DFT results

Within GFN1-xTB (tight binding), Ge7C (P-43m, no. 215) (+1.5% biaxial strain in the (001) plane) is found to have a volume per atom of 21.6 Å3/atom.

CdZn2O3 (Imm2) (+1% biaxial strain in the (001) plane) was studied in PET-MAD-S 1.6 (machine-learned potential), where its volume per atom equals 13.1 Å3/atom.

Within PBE+U, SrPbHf2O6 (Pmm2, no. 25) is found to have a volume per atom of 14.4 Å3/atom.

Na4MgNi3F12 (Cmmm, no. 65) was studied in PBE+U, where its volume per atom equals 12.6 Å3/atom.

AgFeO2 (Cmcm, no. 63) (+2% uniaxial strain along [100]) was studied in GGA-PBE, where its volume per atom equals 12.8 Å3/atom. Experimentally, unstrained AgFeO2 (R-3m) has a volume of 12.39 Å³/atom (diffraction).

Within r²SCAN, TaPt3 (Pmmn) (-1% biaxial strain in the (001) plane) is found to have a volume per atom of 15.5 Å3/atom. In the lab, unstrained TaPt3 (Pmmn) shows a volume of 15.39 Å³/atom (diffraction).

Within PET-MAD-S 1.6 (machine-learned potential), Ag2Te (F-43m, no. 216) is found to have a volume per atom of 24.0 Å3/atom. In the lab, Ag2Te (P21/c) shows a volume of 22.61 Å³/atom (diffraction).

Te-I was studied in GGA-PBE, where its volume per atom equals 34.7 Å3/atom. As measured, Te (P3221) has a volume of 33.77 Å³/atom (diffraction).

Within MACE-MPA-0 (machine-learned potential), LiVO2 (I41/amd, no. 141) (-1.2% uniaxial strain along [110]) (remark: doubtful) is found to have a volume per atom of 9.6 Å3/atom.

ScInO3 (R-3, no. 148) was studied in WC, where its volume per atom equals 12.3 Å3/atom.

Sn2Ge5Te7 (C2/m, no. 12) was studied in GGA-PBEsol, where its volume per atom equals 27.1 Å3/atom.

Within GGA-PBE, ordered Ge0.75Si0.25 (P-6m2, no. 187) is found to have a volume per atom of 22.9 Å3/atom.

Within GGA-PBEsol, VRuSi (F-43m) is found to have a volume per atom of 15.1 Å3/atom.

Mg6WTeO12 (R-3) was studied in r²SCAN, where its volume per atom equals 10.9 Å3/atom.

ordered Sn0.5Ge0.25Si0.25 (Pmm2, no. 25) (+1.5% biaxial strain in the (001) plane) was studied in LDA, where its volume per atom equals 26.9 Å3/atom.

Ge2ZrTiO8 (P2) (-1.5% biaxial strain in the (001) plane) was studied in MACE-MPA-0+D3(BJ) (machine-learned potential), where its volume per atom equals 11.7 Å3/atom.

Cs3ScCl6 (Fm-3m, no. 225) was studied in r²SCAN, where its volume per atom equals 37.4 Å3/atom. Measurements on it find a volume of 34.44 Å³/atom (293 K, diffraction).

HfTaPd2Si4 (Pm) (+1% biaxial strain in the (100) plane) was studied in GGA-PBE, where its volume per atom equals 16.3 Å3/atom.

PdNiGe2 (Pmn21, no. 31) (+0.5% uniaxial strain along [100]) was studied in PET-MAD-S 1.6 (machine-learned potential), where its volume per atom equals 14.8 Å3/atom.

RuNiSi4 (P4/mmm, no. 123) was studied in SevenNet-0 (machine-learned potential), where its volume per atom equals 14.3 Å3/atom.

Within r2SCAN+rVV10, SnPbO2 (P4mm, no. 99) (-4.5% biaxial strain in the (001) plane) is found to have a volume per atom of 17.7 Å3/atom.

orthorhombic LuCrO3 (at 3 GPa) was studied in PET-OMat-S+D3(BJ) (machine-learned potential) (remark: not the ground state), where its volume per atom equals 10.6 Å3/atom.

orthorhombic perovskite BaTiO3 (-1% biaxial strain in the (010) plane) was studied in PET-OMAD-S+D3(BJ) (machine-learned potential), where its volume per atom equals 12.2 Å3/atom. When unstrained BaTiO3 (Amm2) is measured, the volume is 12.87 Å³/atom (diffraction).

Within GGA-PBEsol, TaMo3 (R-3m) is found to have a volume per atom of 15.9 Å3/atom.